HfSeH<sub>2</sub> in #160 | DFT-PBEsol (remark: without LO-TO splitting) | highest-frequency Γ mode without LO–TO splitting 1404 1/cm
B<sub>2</sub>PBi in #160 | DFT (r2SCAN) | formation energy from the elements 0.4 eV per atom
rock-salt zinc telluride | DFT-PBEsol (remark: without LO-TO splitting) | highest-frequency Γ mode without LO–TO splitting 86 1/cm; vs experiment: ZnTe (F-43m): highest zone-centre phonon = 176.8 cm⁻¹ (inelastic neutron scattering at room temperature)
ordered InP<sub>0.75</sub>Sb<sub>0.25</sub> in #121 | DFT-PBEsol | computed minimum direct band gap 0.166 eV
ordered SrZn<sub>2</sub>Al<sub>0.5</sub>Ga<sub>0.5</sub>Ge in #38 | hybrid DFT (HSE06) | cell volume per atom 21 Å^3/atom
LaTaNbAu2 in I-4m2 | DFT-PBEsol | cell volume per atom 21 Å^3/atom
AlCuRu<sub>2</sub> in #123 | DFT (r2SCAN) (remark: doubtful) | average band velocity magnitude at E<sub>F</sub> 3.975 10⁵ m/s
NbZr2CN2 in I4mm | DFT-PBEsol | DOS within ~0.2 eV of E<sub>F</sub> 0.311 states/eV per atom | Hill shear modulus 168.6 GPa | E<sub>Hill</sub> 419.9 GPa | second-order elastic constant C<sub>11</sub> 489.2 GPa | second-order elastic constant C<sub>12</sub> 225.9 GPa | second-order elastic constant C<sub>13</sub> 111.5 GPa
CuZrGe<sub>2</sub> in #129 | hybrid DFT (HSE06) | lowest optical-branch frequency at the BZ center (negative for an imaginary mode) 97.78 1/cm
Ge<sub>3</sub>Si<sub>11</sub> in #160, uniaxially strained by +0.8% along [1-100] | DFT (r2SCAN) | computed minimum direct band gap 1.448 eV
ordered Sc<sub>0.375</sub>In<sub>0.375</sub>Al<sub>0.125</sub>Ga<sub>0.125</sub>N in #10 | DFT (r2SCAN) | Γ-point frequency of the computational cell's topmost phonon branch 661.1 1/cm | mixing energy relative to Sc<sub>3</sub>In<sub>3</sub>Ga<sub>2</sub>N<sub>8</sub> and Sc<sub>3</sub>In<sub>3</sub>Al<sub>2</sub>N<sub>8</sub> in the P2/m structure 0.051 meV per atom
Fr2KYCl6 in Fm-3m | DFT (r2SCAN) | formation energy from the elements -2.5 eV per atom
ordered Hf<sub>0.5</sub>Zr<sub>0.5</sub>S<sub>0.75</sub>Se<sub>1.25</sub> in #156 | r²SCAN+D3(BJ) | hole eff. mass (directional harmonic avg.) 0.289 m_e
Ga<sub>2</sub>In<sub>2</sub>NSb<sub>3</sub> in #156 | DFT (LDA) | cell volume per atom 26 Å^3/atom
TaIrGe in F-43m, +1% biaxial strain in the (110) plane | hybrid DFT (HSE06) | computed band gap 1.6 eV; vs experiment: unstrained TaIrGe (cubic half-Heusler (LiAlSi-type), F-43m): band gap = 1.64 eV (ceramic, 300 K, UV-vis diffuse reflectance)
PtNaRbH<sub>2</sub> in #160 | DFT-PBEsol | bulk modulus K 13 GPa
PbSrTe<sub>2</sub> in #166 | PBEsol on HSE06 bands+SOC | μ<sub>n</sub> (directional avg., T = 300 K) 158.8 cm²/(V s) | in-plane (basal) electron mobility at 300 K 198.5 cm²/(V s) | μ<sub>e</sub> along c at 300 K 79.30 cm²/(V s) | hole mobility at 300 K averaged over x, y and z 68.61 cm²/(V s) | hole mobility in the ab plane at 300 K 80.34 cm²/(V s) | out-of-plane (c-axis) hole mobility at 300 K 45.15 cm²/(V s)
InRbS<sub>2</sub> in #140, lattice fixed to that of KInS<sub>2</sub> | optB88-vdW | computed band gap 2.1 eV
AlNaCs<sub>2</sub>Br<sub>6</sub> in #225 | r²SCAN+D3(BJ)-ATM (remark: doubtful) | hole eff. mass (directional harmonic avg.) 1.235 m_e
RuMo in #221 | hybrid DFT (HSE06) | computed band gap 0.0 eV; vs experiment: Mo0.5Ru0.5 (alloy): band gap = 0 eV (a metal, no gap)
Co4P4SeS3 in R3 | DFT (r2SCAN) | ρ 5.479 g/cm³ | nearest-neighbor distance averaged over all atoms 2.199 angstrom | a 7.724 angstrom | lattice constant c 9.412 angstrom | S–neighbour distance averaged over the 4 closest atoms 2.260 angstrom | Se–neighbour distance averaged over the 4 closest atoms 2.311 angstrom
NiVNaAs<sub>2</sub> in #119 | PBEsol+SOC | DOS within ~0.2 eV of E<sub>F</sub> 0.489 states/eV per atom
CaZnO2 in I41/amd | DFT (r2SCAN) (remark: doubtful) | hole eff. mass (directional harmonic avg.) 1.169 m_e
PdIrY<sub>2</sub>C in #123 | MS0 | DOS within ~0.2 eV of E<sub>F</sub> 0.399 states/eV per atom
Ge<sub>5</sub>Si<sub>2</sub>C in #35 | GFN1-xTB (tight binding) | lowest optical-branch frequency at the BZ center (negative for an imaginary mode) 54.67 1/cm
AgIrSc<sub>2</sub> in #123 | hybrid DFT (HSE06) (remark: doubtful: it includes the strain energy of another functional's geometry) | formation energy from the elements -0.8 eV per atom
Rb<sub>2</sub>SeO<sub>2</sub>F<sub>4</sub> in #139 | SevenNet-0 (machine-learned potential) | Hill shear modulus 8.28 GPa | E<sub>Hill</sub> 21.32 GPa | Poisson's ratio (Hill) 0.288 | longitudinal wave velocity of the polycrystalline aggregate 2.813 km s⁻¹ | polycrystalline transverse sound velocity 1.534 km s⁻¹ | Θ<sub>D</sub> (elastic) 191.7 K
ordered Ba<sub>0.5</sub>Sr<sub>0.5</sub>AgP in #164, biaxial ε<sub>∥</sub> = -2.4%, (0001) plane | M05-2X | computed minimum direct band gap 2.946 eV
ordered Cd<sub>0.25</sub>Zn<sub>0.75</sub>O in #25 | hybrid DFT (HSE06) | computed minimum direct band gap 1.855 eV; vs experiment: Cd0.25Zn0.75O (alloy, P63mc): band gap = 2.46 eV (film, near-band-edge luminescence)
RhInO4 in P21/c | DFT (r2SCAN) | cell volume per atom 12 Å^3/atom
PrOF in #129 | PBEsol+SOC | magnetic moment 0.6 μB per atom
ZrNbSn in I4/mmm | DFT (r2SCAN) | a 4.045 angstrom | lattice constant c 15.57 angstrom | ρ 7.895 g/cm³ | nearest-neighbor distance averaged over all atoms 2.898 angstrom | min. Sn–1NN distance 2.917 angstrom | longest Sn bond length in the first coordination shell 2.960 angstrom